Computed values

## B11 TiAg, ε_biax = -0.8% in the (110) plane
PBEsol results
volume: 16.5 Å3/atom
experimental value: unstrained TiAg (P4/mmm): volume 17.17 Å³/atom (diffraction)

## L12 Cu3Au (Pm-3m)
EAM (force field) results
GH: 24.35 GPa
E_VRH: 67.80 GPa
elastic modulus C11: 116.3 GPa
elastic modulus C12: 98.70 GPa
elastic modulus C44: 46.64 GPa
Poisson's ratio νH in the Hill approximation: 0.392
experimental value: C11 190.7 GPa (single crystal), C12 135 GPa (L1_2, single crystal, 298 K), C44 68 GPa (L1_2, single crystal, 298 K); Cu3Au (fcc, Fm-3m): Young's modulus 114.74 GPa (polycrystal)

## Ni₆MoSi₆ (P6/mmm, #191), ε_biax = +1.2% in the (0001) plane
MACE-MPA-0 (machine-learned potential) results
volume: 12.0 Å3/atom

## AgGaSeS (I2₁2₁2₁, #24), ε_biax = -2% in the (001) plane
PBEsol results
hole eff. mass (directional harmonic avg.): 0.228 m_0
strain energy: 3.721 meV/atom
average in-plane stress (tensile positive): -1.280 GPa

## Ga₃As₂Sb (Cm, #8)
PET-OMAD-S (machine-learned potential) results
volume: 24.6 Å3/atom

## Mn₃Ge (P6₃/mmc, #194)
AM05 results
remark: doubtful: it includes the strain energy of another functional's geometry
ΔEf: -0.05 eV/atom

## Sr₃Tc₂O₈ (R3̄m, #166)
r2SCAN results
DOS within ~0.4 eV of EF: 0.760 states/eV per atom

## ReMo₃Te₈ (Imm2, #44)
rev-vdW-DF2 results
volume: 25.4 Å3/atom

## Ga₂NP (P3m1, #156)
SevenNet-0 (machine-learned potential) results
ΔEf: -0.14 eV/atom

## Ga₂AlSb₃ (P3m1, #156), ε_biax = -1% in the (101̄0) plane
PET-MAD-S 1.6 (machine-learned potential) results
strain energy: 1.857 meV/atom
average in-plane stress (tensile positive): -1.068 GPa

## NaFeO2 (P41212), started as P212121
PBEsol results
remark: not the ground state
density: 3.275 g/cm3
average distance from each atom to its closest neighbor: 1.976 Å
lattice parameter a: 5.555 Å
unit-cell parameter c: 7.285 Å
min. NN distance for Fe: 1.873 Å
experimental value: a = 5.621, c = 7.365 Å (γ, 1273 K, neutron powder diffraction); NaFeO2 (phase not stated): density 4.05 g/cm³

## NbZrS₂Te₂, 2D sheet, -2.4% equibiaxial in-plane strain
PBEsol results
E_vac − EF: 4.68 eV

## VWN₂ (Amm2, #38), uniaxial strain ε = -1.5% along [001]
PET-MAD-S 1.6 (machine-learned potential) results
volume: 9.3 Å3/atom

## Ir11Ni (P-6m2)
GFN1-xTB (tight binding) results
remark: without LO-TO splitting
top zone-centre optical mode: 124 cm⁻¹

## Hg₆SeTe₅ (P3m1, #156)
Stillinger-Weber (force field) results
volume: 32.7 Å3/atom

## Na2V2O3F2 (C2/m)
r2SCAN results
magnetic moment per atom: 0.00 μB/atom